Computed values

Q: What does r²SCAN+SOC give for ZrAuCu4 in F-43m (+0.8% equibiaxial strain in (111))?
A: The density of states within about 0.2 eV of the Fermi energy is 0.533 states/eV per atom, the E_strain is 1.626 meV/atom and the average of the two in-plane principal stresses (tension taken as positive) is 2.311 GPa.

Task: estimate the r²SCAN result for TaZrCrRu in P4mm.
Answer: unit-cell parameter a 3.164 Å, c-axis lattice parameter 6.464 Å, volumetric mass density 10.92 g/cm3 and average distance from each atom to its closest neighbor 2.729 Å

Q: What does r²SCAN give for FeIr2Rh2 in Cm (remark: not the ground state)?
A: The magnetic moment per atom is 0.8 μ_B/atom.

Task: estimate the evGW@r²SCAN result for ZnHfO3 in R-3.
Answer: computed electronic band gap 6.5 eV

Q: What does HSE06+D3(BJ) give for Sb2S2Te in R-3m (+1.5% (0001) biaxial strain, out-of-plane dimension fixed)?
A: The computed minimum vertical band gap is 1.275 eV.

Task: estimate the PET-MAD-S 1.6 (machine-learned potential) result for RbKAgAs in P2_1/m.
Answer: bulk elastic modulus 22 GPa

Q: What does r²SCAN+D3(BJ) give for TeSePtS6 in Cm?
A: The electron band mass is 0.56 m0.

Q: What does LDA give for Cs3BO3 in P6_3/m?
A: The formation energy from the elements is -2.1 eV/atom.

Q: What does SevenNet-l3i5 (machine-learned potential) give for CsLi2Sb in Fm-3m (remark: without LO-TO splitting)?
A: The highest-frequency Γ mode without LO–TO splitting is 153 cm⁻¹.

Q: What does optB88-vdW give for W2STeSe2 in Cm?
A: The atomic volume is 22 A^3/atom.

Task: estimate the LDA result for Cd3Zn4Te7 in R3m.
Answer: formation energy from the elements -0.4 eV/atom

Task: estimate the PBEsol result for InB4P3As2 in R3m (6 GPa).
Answer: lowest optical phonon frequency at Γ (imaginary shown as negative) 27.56 cm⁻¹

Q: What does r²SCAN give for BaCaBeN2 in Cmcm?
A: The electron band mass is 0.34 m0.

Q: What does SCAN+rVV10 give for Pb2GeSi7 in R3m (remark: doubtful: it includes the strain energy of another functional's geometry)?
A: The formation energy from the elements is 0.3 eV/atom.

Q: What does r²SCAN+SOC give for KAuS in Pnma?
A: The atomic volume is 31 A^3/atom.
Experiment gives KAuS (Cmcm) a volume of 26.89 Å³/atom (diffraction).

Task: estimate the r²SCAN result for Ti2SnPtS8 in P3m1.
Answer: harmonic average of the effective mass of holes over crystal directions 2.090 m0

Task: estimate the LDA result for Mg2Sb2SeS3I2 in Cm.
Answer: electron band mass 0.31 m0

Task: estimate the PET-OMAD-S (machine-learned potential) result for MgZn4Te2Se3 in Cm.
Answer: bulk elastic modulus 52 GPa

Task: estimate the PBEsol result for ZnCd3Te4 in Amm2 (remark: doubtful).
Answer: average electronic part of the relative permittivity 8.286 and static refractive index n(0) averaged over directions 2.878

Q: What does HSE06 give for SbAsV2O8 in P2?
A: The computed electronic band gap is 3.4 eV.

Task: estimate the rVV10 result for Mo2SnS2Se4 in P3m1.
Answer: lowest optical phonon frequency at Γ (imaginary shown as negative) -57.06 cm⁻¹

Q: What does Stillinger-Weber (force field) give for CdZn3Se4 in P-4m2 (+1.5% equibiaxial strain in (110))?
A: The atomic volume is 24 A^3/atom.

Task: estimate the HSE06 result for Ga2At3 in I4_1/amd (-1.5% equibiaxial strain in (110)) (remark: doubtful).
Answer: density of states within about 0.2 eV of the Fermi energy 0.110 states/eV per atom

Q: What does PET-OMat-S (machine-learned potential) give for Al3PSb2 in Imm2?
A: The lattice thermal conductivity (κxx + κyy + κzz)/3 at room temperature is 29.48 W/m-K and the mean phonon thermal conductivity κph at room temperature, excluding phonon-isotope scattering is 30.16 W/m-K.